Computed values

compound & symmetry & case & functional & remark & result & observed \\
\hline
trigonal Te & P3121 & +1.5% biaxial strain in the (0001) plane & PBE+D3(BJ) & without LO-TO splitting & highest Γ-point phonon frequency 129 cm⁻¹ & unstrained Te (trigonal, P3121): highest zone-centre phonon = 140 cm⁻¹ (300 K, Raman scattering) \\
InN & - & - & WC & doubtful & Hill-averaged shear modulus G_H 46.03 GPa; Young's modulus (Voigt–Reuss–Hill average) 122.6 GPa; C11 193.9 GPa; C12 99.84 GPa; C13 80.44 GPa; C33 189.6 GPa & C12 = 104 GPa (298 K); InN (P63mc): C11 = 225 GPa (film, grazing-incidence inelastic x-ray scattering), C13 = 108 GPa (film, grazing-incidence inelastic x-ray scattering), C33 = 265 GPa (film, grazing-incidence inelastic x-ray scattering) \\
InAl5N6 & No. 8 & (100) biaxial strain, ε_∥ = +2.4%, ε_⊥ = 0 & DFT-PBEsol & doubtful & direction-averaged hole mass m_h (harmonic mean) 0.943 mₑ & - \\
Gd2CuO4 & No. 139 & - & PW91 & doubtful & electronic DOS in a window of about ±0.2 eV centered on the Fermi energy 0.105 states/eV per atom; spin polarisation of the electronic states near the Fermi level 9.65 % & - \\
famatinite-type Ga0.75Al0.25As & - & +3% uniaxial deformation along [100] & SCAN & - & direction-averaged hole mass m_h (harmonic mean) 0.127 mₑ & - \\
InAlSe3 & C2/m & +4.5% uniaxial strain along [100], other dimensions held & DFT-PBEsol & - & calculated band-gap energy 0.00 eV & - \\
Hg2PI & No. 160 & - & PBE+D3 & - & calculated band-gap energy 0.00 eV & - \\
ZnCd3Te4 & P-43m & - & DFT-PBEsol & - & formation energy per atom -0.38 eV atom⁻¹ & - \\
WReSe4 & P-6m2 & - & PBE+D3(BJ) & - & magnetization M 0.06 μB/atom & - \\
NiRhCo2 & No. 166 & - & DFT-PBE & - & Drude ħω_p (c-axis component) 5.548 eV; ρ_0λ averaged over transport directions 5.586 10⁻¹⁶ Ω m²; basal-plane ρλ 5.024 10⁻¹⁶ Ω m²; c-axis resistivity scaling figure of merit (ρ_0λ) 7.195 10⁻¹⁶ Ω m² & - \\
Ga4PN3 & P-43m & at 10 GPa & DFT-PBE & - & softest optical mode frequency at q = 0 (negative if unstable) 146.2 cm⁻¹ & - \\
Y2HfGeO7 & Cm & +1.6% uniaxial strain along [010], other dimensions held & DFT-PBEsol & without LO-TO splitting & highest Γ-point phonon frequency 883 cm⁻¹ & - \\
NaMgSb & No. 129 & - & PBEsol+D3(BJ)-ATM & - & Hill-averaged shear modulus G_H 17.98 GPa; Young's modulus (Voigt–Reuss–Hill average) 45.54 GPa; C11 72.35 GPa; C12 8.21 GPa; C13 17.58 GPa & - \\
SrTiO3 & No. 127 & - & DFT-PBEsol & - & atomic volume 11.8 Å^3/atom & SrTiO3 (Pm-3m): volume = 11.91 Å³/atom (diffraction) \\
MnCdTe2 & No. 160 & ferromagnetic & DFT-PBEsol & - & atomic volume 32.3 Å^3/atom & - \\
defect chalcopyrite CdGa2Se4 & No. 82 & biaxially strained by +0.75% in the (110) plane & DFT-r2SCAN & - & direction-averaged hole mass m_h (harmonic mean) 0.392 mₑ; elastic strain energy 0.567 meV atom⁻¹; average in-plane stress (σ_xx + σ_yy)/2 (tensile > 0) 0.567 GPa & - \\